DFT results

[DFT (PBEsol)] CdHg2Zn2S5 (R3m), at 8 GPa: volume = 20.5 Å^3/atom
[EAM (force field)] intermetallic Pt2Pd5 (C2/m, No. 12), +1% equibiaxial strain in (001): volume = 14.7 Å^3/atom
[DFT (r2SCAN)] Y3Sc3Zn2N2 (yttrium scandium zinc nitride) (R-3m, No. 166): volume = 19.2 Å^3/atom
[Stillinger-Weber (force field)] Cd2Zn4SSe5 (Cm): volume = 23.9 Å^3/atom
[DFT (PBEsol)] A15 Mo3Pt, +2% equibiaxial strain in (001): volume = 15.6 Å^3/atom [lab value: unstrained Mo3Pt (Pm-3n): volume = 15.50 Å³/atom (diffraction)]
[DFT (r2SCAN)] ScTe (P63/mmc): volume = 25.4 Å^3/atom [lab value: volume = 24.71 Å³/atom (293 K, diffraction)]
[DFT (PBEsol)] Ti2HfMoC4 (C2/m), +1.5% biaxial strain in the (001) plane: volume = 10.7 Å^3/atom
[rev-vdW-DF2] ordered Ga0.875Al0.125Te0.125Se0.875 (P3m1, No. 156): volume = 25.7 Å^3/atom